crystal, space group, system, method, remark, result, lab value
Al2GeSe, "I-42d, #122", -, "HSE06 with spin-orbit coupling where it matters, averaged at 300 K, over all directions", -, avg. mh* at the HSE06 level 0.63 m0, -
ThONH, "P21/m, #11", -, DFT-HSE06, -, computed energy band gap 4.2 eV, -
CaAuCd, Pnma, (100) surface, DFT-r2SCAN, -, specific surface energy 0.9 J m⁻², -
AgGaV2O7, P-1, -, r2SCAN+U, -, mean atomic volume 13 Å^3/atom, -
Ga2Pd3Y, "P63/mmc, #194", "neutral vacancy on the Ga sublattice, Ga-rich", DFT-r2SCAN, -, formation enthalpy 1.8 eV, -
Cd3ZnSe4, P-43m, -, G0W0 with spin-orbit coupling, -, computed energy band gap 1.8 eV, -
Zr2HfN4, "Cmcm, #63", -, r2SCANh, -, computed min. direct gap 1.02 eV; computed SOC-corrected band gap 0.79 eV; ρ_calc 8.18 g/cm3; formation energy ΔEcp relative to the most competing phases 59 meV atom⁻¹, -
ZrSe3, "P21/m, #11", -, DFT-r2SCAN, -, ion-clamped dielectric constant (r²SCAN) 9.30, -
V5Si4, "Pnma, #62", -, DFT-r2SCAN, the magnetic order is undecided, maximum local magnetic moment 1.08 μB; μ_0M_s 0.14 T; unsigned degree of spin polarisation at EF 26 %, -
Sc2GeN, "P63/mmc, #194", Be at an interstitial site, DFT-PBEsol, -, binding energy of an extra beryllium atom to the host lattice -0.56 eV; ΔV_rel(Be_i) 5.8 Å^3; change in total magnetic moment of the cell on adding one Be atom 0.00 μB, -
Y3InO6, Ia-3, -, DFT-HSE06, -, computed min. direct gap 4.09 eV; computed SOC-corrected band gap 4.01 eV, "Y1.5In0.5O3 (alloy, Ia-3): band gap 4.7 eV (film, UV-vis transmission)"
CdGeN2, "Pna21, #33", (010) surface, r2SCAN+rVV10, -, specific surface energy 1.9 J m⁻², -
Zn3MgS4, "P-43m, #215", -, DFT-HSE06, -, computed min. direct gap 3.57 eV, "Zn0.75Mg0.25S (alloy, P63mc): band gap 3.95 eV (film, 300 K, optical transmission)"
CsBaNbSe4, P21/m, -, r2SCAN+rVV10, -, incompressibility 15 GPa, -
ilmenite-type ZnSnO3, R-3, -, r2SCAN+rVV10, -, heat of formation -1.8 eV atom⁻¹, -
BaSr2(AsO4)2, R-3m, -, DFT-HSE06, -, computed energy band gap 6.1 eV, -